DFT results

Calculations on Ag4P10Pb [R3m, No. 160] with PET-MAD-S 1.6 (machine-learned potential) yield a Voigt–Reuss–Hill shear modulus of 24.99 GPa, an aggregate Young's modulus Y (VRH) of 65.64 GPa, a c11 of 90.92 GPa, a c12 of 33.68 GPa, a c13 of 39.39 GPa and a c33 of 130.0 GPa. Calculations on HgPb4Rh [I422, No. 97] (+0.75% uniaxial deformation along [100]) with GGA-PBE yield an atomic volume of 26.2 Å³ per atom. Calculations on AgNaBeF4 [P63] with r2SCAN meta-GGA yield an average electron effective mass of 0.63 m_e. Calculations on AlGa3P4 [Amm2, No. 38] ((001) biaxial strain, ε = +2%) with GGA-PBE yield a unit-cell edge length a of 3.973 angstrom, a b lattice parameter of 7.943 angstrom, a c of 10.81 angstrom, a theoretical density of 3.503 g/cc, a mean nearest-neighbor separation of 2.400 angstrom and a min. Al–1NN distance of 2.396 angstrom. Calculations on α-AlF3 [R-3c] (+2% biaxial strain in the (0001) plane) with GGA-PBE yield an atomic volume of 12.0 Å³ per atom. Measurements on unstrained AlF3 (R-3c) find a volume of 10.92 Å³/atom (diffraction). With GGA-PBEsol, we obtain for an isolated sheet of S5SeSnW2 (remark: doubtful) an ionisation energy of 5.53 eV. With DFT-LDA, we obtain for GeMgO2 [P4mm, No. 99] an average electron effective mass of 0.54 m_e. Calculations on beta-trisilicon tetranitride [P6_3/m, No. 176] ((0001) biaxial strain, ε = +0.5%) with GGA-PBE yield an out-of-plane strain ε_⊥ for the (0001) orientation of -0.198 %.